FeB in Pnma, uniaxial [100] strain of -4.5% by PBEsol => density of states within about 0.2 eV of the Fermi energy 0.778 states/eV per atom, spin polarization near the Fermi level -83.24 %, largest local magnetic moment (spin contribution) 1.073 μ_B, strain energy E_s 7.870 meV per atom [measured: unstrained FeB (Pnma): ordered moment 1.1 μB (for Fe, 4 K, magnetisation)]
ordered Ta0.5Nb0.5W in C2/m by PET-OMat-S (machine-learned potential) => lowest optical-branch frequency at the BZ center (negative for an imaginary mode) 128.3 cm⁻¹
IrPt in R-3m, biaxially strained by -1.5% in the (10-10) plane by r2SCAN => lattice parameter c 13.19 angstrom, mass density 22.06 g/cm^3, mean nearest-neighbour distance 2.714 angstrom, shortest center-to-vertex distance in the Ir coordination polyhedron 2.714 angstrom, longest Ir–neighbour distance in the first coordination sphere 2.789 angstrom, ε_⊥ (normal to the (10-10) plane) 1.563 %
Li4PCl in R-3m, biaxially strained by +2% in the (0001) plane by GW (G0W0@PBE) => theoretical minimum direct band gap 1.894 eV